Calculated properties

Crystal & Space group & System & expt. & Method & Volume [Å³ per atom] \\
\hline
Ge6Si5Sn & C2, No. 5 & - & - & PET-MAD-S 1.6 (machine-learned potential) & 22 \\
alpha-B & R-3m & +3% uniaxial strain along [1-100] & unstrained B (R-3m): volume = 7.32 Å³/atom (diffraction) & PBEsol & 7 \\